Calculated properties

| Compound | Symmetry | System | Theory | Remark | Result | expt. |
|---|---|---|---|---|---|---|
| Sb2S3 (antimony trisulfide) | P21/c, no. 14 | Si_Sb defect (site 1 of 2), substitution level 1/16 | DD-r²SCANH | - | computed largest spacing between adjacent energy levels near the Fermi level 1.903 eV; computed energy separation between the highest filled and lowest empty states 1.903 eV; M_tot per cell 1 Bohr magnetons; maximum local spin moment 0.256 Bohr magnetons | undoped Sb2S3 (orthorhombic stibnite, Pnma): band gap = 1.7 eV (single crystal, optical absorption) |
| Pb6SnS7 | R-3, no. 148 | Cl_S defect (next to 6 Pb), substitution level 1/28 | DFT (r2SCAN) | doubtful: the cells may differ in a second way, such as a distortion that only some of them made, so their differences needn't come from the stated change | computed largest spacing between adjacent energy levels near the Fermi level 0.541 eV | - |
| tetragonal SiS2 | I-42d | - | DFT-PBEsol | - | computed largest spacing between adjacent energy levels near the Fermi level 2.901 eV; computed energy separation between the highest filled and lowest empty states 2.901 eV | - |
| ScAl2B3N6 | Cm, no. 8 | Ge_Al defect (site 2 of 2), substitution level 1/6 | hybrid DFT (HSE06) | - | computed largest spacing between adjacent energy levels near the Fermi level 2.782 eV; computed energy separation between the highest filled and lowest empty states 1.223 eV; M_tot per cell 1 Bohr magnetons; maximum local spin moment 0.186 Bohr magnetons | - |
| Li2ZnGeS4 | Pc, no. 7 | Sn_Ge defect, substitution level 1/4 | hybrid DFT (HSE06) | - | computed largest spacing between adjacent energy levels near the Fermi level 3.824 eV; computed energy separation between the highest filled and lowest empty states 3.824 eV | undoped Li2ZnGeS4 (β, monoclinic, Pc): band gap = 3.49 eV |
| tetragonal barium molybdate | - | Ge_O defect, substitution level 1/16 | hybrid DFT (HSE06) | - | computed largest spacing between adjacent energy levels near the Fermi level 2.188 eV; computed energy separation between the highest filled and lowest empty states 1.731 eV | undoped BaMoO4 (scheelite, I41/a): optical gap = 4.3 eV (powder, solid-state synthesis at 900 C, crystallite size 154 nm, UV-Vis absorption) |
| K4RhO5 | I4, no. 79 | - | DFT (r2SCAN) | - | computed largest spacing between adjacent energy levels near the Fermi level 1.015 eV; computed energy separation between the highest filled and lowest empty states 1.015 eV | - |
| MnB2SnO6 | R-3 | neutral Sn-on-Mn antisite, 40-atom cell | DFT (LDA) | - | computed largest spacing between adjacent energy levels near the Fermi level 2.056 eV; computed energy separation between the highest filled and lowest empty states 2.056 eV | - |
| LiHFeAsO5 | P-1, no. 2 | - | hybrid DFT (HSE06) | not the ground state | computed largest spacing between adjacent energy levels near the Fermi level 3.326 eV; computed energy separation between the highest filled and lowest empty states 3.326 eV; maximum local spin moment 4.299 Bohr magnetons | - |
| MgZn6O7 | I-4m2, no. 119 | Fe_Zn defect (site 3 of 3), Fe doping level: 16.7% | r²SCAN-L | doubtful: the moment doesn't fit the electron count, so bands are partly filled on this k-mesh | computed largest spacing between adjacent energy levels near the Fermi level 0.261 eV; computed energy separation between the highest filled and lowest empty states 0.000 eV | - |
| ferroelectric lithium tantalate | R3c, no. 161 | - | hybrid DFT (HSE06) | - | computed largest spacing between adjacent energy levels near the Fermi level 5.406 eV; computed energy separation between the highest filled and lowest empty states 5.406 eV | band gap = 4.7 eV |
| rutile titanium dioxide | P42/mnm, no. 136 | - | DFT (r2SCAN) | - | computed largest spacing between adjacent energy levels near the Fermi level 2.220 eV; computed energy separation between the highest filled and lowest empty states 2.220 eV | band gap = 3.05 eV (rutile) |
| AgBC4N4 (silver tetracyanoborate) | P-43m, no. 215 | Cl_C defect, Cl doping level: 6.25% | r²SCAN+D4 | doubtful | computed largest spacing between adjacent energy levels near the Fermi level 1.666 eV | - |
| double perovskite Ca2OsInO6 | - | neutral F_i defect, 40-site supercell | B3LYP | not the ground state; doubtful | computed largest spacing between adjacent energy levels near the Fermi level 1.090 eV | - |
| CdZn3Se4 | P-4m2, no. 115 | S_Se defect (next to 4 Zn), substitution level 1/16 | GW (G0W0 from HSE06) | - | computed largest spacing between adjacent energy levels near the Fermi level 2.371 eV; computed energy separation between the highest filled and lowest empty states 2.371 eV | CdZn3Se4 (alloy, F-43m): band gap = 2.46 eV (film, 15 K, photoluminescence) |
| LiLuSTe | P3m1, no. 156 | As_Te defect, substitution level 1/9 | DFT-PBEsol | - | computed largest spacing between adjacent energy levels near the Fermi level 1.372 eV; computed energy separation between the highest filled and lowest empty states 0.000 eV | - |
| wolframite-type indium tantalate | - | Cu_Ta defect, substitution level 1/4 | DFT (r2SCAN) | - | computed largest spacing between adjacent energy levels near the Fermi level 3.474 eV; computed energy separation between the highest filled and lowest empty states 0.294 eV | - |
| BeCd3S4 | P-43m, no. 215 | As_S defect, substitution level 1/16 | r²SCAN+rVV10 | - | computed largest spacing between adjacent energy levels near the Fermi level 1.561 eV; computed energy separation between the highest filled and lowest empty states 0.000 eV | - |
| chalcopyrite zinc silicon phosphide | - | Rh_Zn defect, substitution level 1/8 | hybrid DFT (HSE06) | doubtful | computed largest spacing between adjacent energy levels near the Fermi level 0.351 eV; M_tot per cell 1 Bohr magnetons; maximum local spin moment 0.386 Bohr magnetons | undoped ZnSiP2 (I-42d): band gap = 2.13 eV (77 K, pseudodirect or indirect, weak, E perpendicular to c, possibly defect-related, absorption) |
| K3Ag3Sb2 | R-3m | neutral K interstitial, 32-atom cell | r²SCAN+rVV10 | - | computed largest spacing between adjacent energy levels near the Fermi level 1.391 eV; computed energy separation between the highest filled and lowest empty states 0.000 eV | - |
| RbSb | P212121, no. 19 | Pb_Sb defect (7-fold site), substitution level 1/16 | hybrid DFT (HSE06) | - | computed largest spacing between adjacent energy levels near the Fermi level 0.600 eV; computed energy separation between the highest filled and lowest empty states 0.600 eV; M_tot per cell 1 Bohr magnetons; maximum local spin moment 0.268 Bohr magnetons | undoped RbSb (P212121): band gap = 0.88 eV |
| CuAu-ordered copper indium sulfide | - | Ag_In defect, substitution level 1/8 | hybrid DFT (HSE06) | - | computed largest spacing between adjacent energy levels near the Fermi level 1.117 eV; computed energy separation between the highest filled and lowest empty states 0.000 eV | undoped CuInS2 (chalcopyrite): band gap = 1.5 eV (direct, rounded value) |
| delafossite YCuO2 | R-3m, no. 166 | Lu_Y defect, substitution level 1/7 | hybrid DFT (HSE06) | - | computed largest spacing between adjacent energy levels near the Fermi level 3.967 eV; computed energy separation between the highest filled and lowest empty states 3.967 eV | undoped YCuO2 (phase not stated): optical gap = 3.5 eV |
| 8H-zinc sulfide | - | - | SCAN+rVV10 | - | computed largest spacing between adjacent energy levels near the Fermi level 2.639 eV; computed energy separation between the highest filled and lowest empty states 2.639 eV | band gap = 3.83 eV (8H) |
| P2S7 | P-1, no. 2 | Cl_S defect (site 3 of 7), substitution level 1/28 | MGGAC | - | computed largest spacing between adjacent energy levels near the Fermi level 1.485 eV; computed energy separation between the highest filled and lowest empty states 1.485 eV | - |
| Pb6SSe4Te | P1, no. 1 | neutral S_i defect, 36-site supercell | DFT (r2SCAN) | - | computed largest spacing between adjacent energy levels near the Fermi level 0.698 eV; computed energy separation between the highest filled and lowest empty states 0.698 eV | - |
| Ge3Si3N8 | P-6, no. 174 | Hf_Ge defect, substitution level 1/6 | DFT-PBEsol | - | computed largest spacing between adjacent energy levels near the Fermi level 3.049 eV; computed energy separation between the highest filled and lowest empty states 3.049 eV | - |
| Sn2S3 (tin sesquisulfide) | - | Cl_S defect (2-fold site) in a sheet, substitution level 1/18 | hybrid DFT (HSE06) | - | computed largest spacing between adjacent energy levels near the Fermi level 1.487 eV; computed energy separation between the highest filled and lowest empty states 0.000 eV | - |
| TiTa3O6 | R-3 | neutral Ta interstitial, 40-atom cell | hybrid DFT (HSE06) | - | computed largest spacing between adjacent energy levels near the Fermi level 0.738 eV; computed energy separation between the highest filled and lowest empty states 0.738 eV; M_tot per cell 1 Bohr magnetons; maximum local spin moment 0.671 Bohr magnetons | - |
| In2S3 | - | Cl substituting for S (site 3 of 3) in a sheet, 1 in 12 | hybrid DFT (HSE06) | - | computed largest spacing between adjacent energy levels near the Fermi level 2.441 eV; computed energy separation between the highest filled and lowest empty states 0.000 eV | - |
| LN-type zinc metatitanate | - | Bi_Ti defect, substitution level 1/8 | hybrid DFT (HSE06) | - | computed largest spacing between adjacent energy levels near the Fermi level 1.663 eV; computed energy separation between the highest filled and lowest empty states 0.843 eV; M_tot per cell 1 Bohr magnetons; maximum local spin moment 0.197 Bohr magnetons | undoped ZnTiO3 (R-3): band gap = 3.1 eV |
| tavorite FeSO4F | C2/c, no. 15 | N_O defect (site 1 of 2), substitution level 1/16 | hybrid DFT (HSE06) | not the ground state | computed largest spacing between adjacent energy levels near the Fermi level 2.452 eV; computed energy separation between the highest filled and lowest empty states 2.452 eV; M_tot per cell 19 Bohr magnetons; maximum local spin moment 4.332 Bohr magnetons | - |